* hexagonal CrCoGe in P6_3/mmc, #194, As substitutional on Ge, 1 out of 12: PBEsol lattice parameter a 4.043 angstrom, lattice constant c 5.013 angstrom, average distance from the dopant site to its 11 nearest neighbors 2.533 angstrom, relative change in mean atomic volume 0.036 %
* VCrFe2 in F-43m, Ru substituting for Fe (next to 4 Cr and 4 Fe), 25% Ru: PBEsol lattice parameter a 5.717 angstrom, average distance from the dopant site to its 8 nearest neighbors 2.500 angstrom, relative change in mean atomic volume 4.591 %
* tetragonal Nb3Si2 in P4/mbm, #127, Au substitutional on Si, 1 out of 12: r2SCAN lattice parameter a 6.771 angstrom, lattice constant c 3.509 angstrom, average distance from the dopant site to its 9 nearest neighbors 2.716 angstrom, relative change in mean atomic volume 1.284 %
* PdAu in Pmma: r2SCAN lattice parameter a 4.708 angstrom, lattice parameter b 2.845 angstrom, lattice constant c 4.847 angstrom, density 15.52 g/cc, average nearest-neighbor distance 2.796 angstrom, minimum nearest-neighbour distance 2.796 angstrom
* trigonal Mg6RhAg2 in P-3m1, #164: r2SCAN lattice parameter a 4.667 angstrom, lattice constant c 8.748 angstrom
* rhombohedral Tl2ZrBr6 in R-3, #148, Sc substitutional on Zr, 1 out of 4: r²SCAN+rVV10 lattice parameter a 7.373 angstrom, lattice constant c 18.01 angstrom, average distance from the dopant site to its 6 nearest neighbors 2.626 angstrom, relative change in mean atomic volume -1.024 %
* rhombohedral Au7In6Sn2 in R3, #146: r2SCAN lattice parameter a 7.806 angstrom, lattice constant c 20.05 angstrom
* orthorhombic Cu4GaGe in Imma, #74, Pt substitutional on Cu (next to 7 Cu, 4 Ga and 1 Ge), dopant: Pt, 6.25%: r2SCAN (remark: doubtful: the cells may differ in a second way, such as a distortion that only some of them made, so their differences needn't come from the stated change) lattice parameter a 4.216 angstrom, lattice parameter b 15.74 angstrom, lattice constant c 4.746 angstrom, average distance from the dopant site to its 12 nearest neighbors 2.650 angstrom, relative change in mean atomic volume 2.014 %
* Ba2VPO7 in Cm: HSE06 lattice parameter a 7.742 angstrom, lattice parameter b 10.18 angstrom, lattice constant c 4.990 angstrom
* cubic PdAu7 in Fm-3m, #225, Pt substitutional on Pd, 1 out of 4: r2SCAN lattice parameter a 8.188 angstrom, average distance from the dopant site to its 12 nearest neighbors 2.897 angstrom, relative change in mean atomic volume 0.057 %
* epsilon-iron monosilicide in P2_13, #198: r2SCAN lattice parameter a 4.403 angstrom, density 6.531 g/cc, average nearest-neighbor distance 2.254 angstrom, average nearest-neighbor distance around Si (CN = 13) 2.532 angstrom [expt.: a = 4.486 Å (B20 cubic chiral, single crystal, 300 K, single-crystal X-ray diffraction), density 6.1 g/cm³]
* LiScNiSi in F-43m, Pb substituting for Si, 1 in 8: r2SCAN lattice parameter a 5.996 angstrom, average distance from the dopant site to its 8 nearest neighbors 2.694 angstrom, relative change in mean atomic volume 2.975 %